Crystal; Symmetry; System; experiment; Theory; Remark; Result
Bi2ThO4S; P2/m; -; -; r²SCAN; -; magnetic moment per atom 0.0 Bohr magnetons per atom
KGdN2H2; R-3m; -; -; HSE06; the magnetic order is undecided; magnetic moment per atom 0.0 Bohr magnetons per atom
BaNi2(AsO4)2; R-3; -; volume 12.82 Å³/atom (diffraction); r²SCAN; -; cell volume per atom 13 Å^3/atom
RuOsTe4; No. 10; -; -; HSE06; -; calculated energy band gap 1.1 eV
BiNb7B8O32; No. 121; -; -; r²SCANh; -; calculated energy band gap 3.2 eV
YFe5As; No. 129; -; -; r²SCAN; the magnetic order is undecided; "site magnetic moment (max.) 2.91 μ_B; magnetization 1.50 T; magnitude of the spin polarisation P at the Fermi energy 54 %; energy of the lowest non-ferromagnetic order relative to the ferromagnetic state 1 meV per magnetic atom"
TiTa2N4; C2/m; -; -; r²SCAN; -; magnetic moment per atom 0.0 Bohr magnetons per atom
GdAg24InAl6F48; P-1; -; -; r²SCANh; -; cell volume per atom 14 Å^3/atom
ordered Mg0.8Cd0.2Te; No. 4; -; -; HSE06; -; calculated energy band gap 3.0 eV
DyRuSi; No. 62; -; -; r²SCAN; 4f moments left out; magnetic moment per atom 0.0 Bohr magnetons per atom
ErMgNi; No. 189; (11-20) face, another cut, no spin; -; r²SCAN; -; surface energy γ 1.2 J/m^2
LaYSe3; No. 63; (011) face; -; r²SCAN+rVV10; -; IP 6.0 eV
double perovskite Ba2YSbO6; No. 225; -; -; HSE06; -; "calculated minimum direct band gap 5.73 eV; calculated SOC-corrected band gap 5.73 eV"
LiBr; No. 216; -; -; r²SCAN+rVV10; -; magnetic moment per atom 0.0 Bohr magnetons per atom
Rb2AgTaO4; No. 123; (100) face; -; r²SCAN; -; surface energy γ 0.6 J/m^2
Hf6Zr2Si7S3; No. 63; -; -; r²SCAN; -; magnetic moment per atom 0.0 Bohr magnetons per atom
K2Pd3Ge3; No. 129; -; -; r²SCAN+rVV10; -; cell volume per atom 22 Å^3/atom
KHf12B16Bi7; No. 160; -; -; r²SCAN+rVV10; -; heat of formation -0.8 eV atom⁻¹
Zr2TeO7; No. 14; -; -; r²SCAN; -; "shear modulus μ 58 GPa; Young's modulus E 151 GPa"
NaHf4GaPb2N2; No. 194; -; -; r²SCAN; -; bulk modulus 99 GPa
AcVO4; No. 14; -; -; r²SCAN; -; heat of formation -3.3 eV atom⁻¹
Zr3Nb2Ga3C; No. 193; (21-30) face; -; r²SCAN; -; surface energy γ 2.1 J/m^2
NaCa3GeSe3; No. 217; neutral Se vacancy; -; r²SCAN; -; change in net magnetic moment per vacancy 0.00 μ_B
ZrAl2Ge; No. 51; (101) face; -; r²SCAN; -; workfunction 4.4 eV
La4Ni13; No. 166; -; -; r²SCAN; -; heat of formation -0.2 eV atom⁻¹
Tc3P; I-4; -; -; r²SCAN; -; magnetic moment per atom 0.0 Bohr magnetons per atom
ZrInBi; No. 129; -; -; a learned potential, on a structure that the potential relaxed and DFT didn't; -; "volume after relaxation with a machine-learning interatomic potential instead of DFT 25.21 Å^3/atom; MLFF formation energy E_form of the MLFF-optimised structure without DFT re-optimisation -0.256 eV atom⁻¹; MLIP energy above competing phases (MLIP-relaxed structure, no DFT relaxation) 123 meV per atom"
NaErGeO4; No. 62; -; -; HSE06; 4f moments left out; magnetic moment per atom 0.0 Bohr magnetons per atom
Ca3NF3; Pm-3m; -; -; r²SCAN+rVV10; -; cell volume per atom 15 Å^3/atom
Sc2Ru2In; No. 127; -; -; RPBE; −0.59 eV on another face; E_ads(N) from RPBE -1.64 eV
RuAsP3; No. 1; H interstitial; -; r²SCAN+rVV10, against HSE06's band edges; -; "donor ionisation energy (EC − ED) 0.68 eV; acceptor level above the VBM 1.09 eV; depth of the deepest CTL from the closest band edge 0.68 eV; ΔE_form(H_i, q = +1) at the VBM 0.69 eV"
β-TaON; P21/c; (011) surface; -; r²SCAN; -; surface energy γ 1.8 J/m^2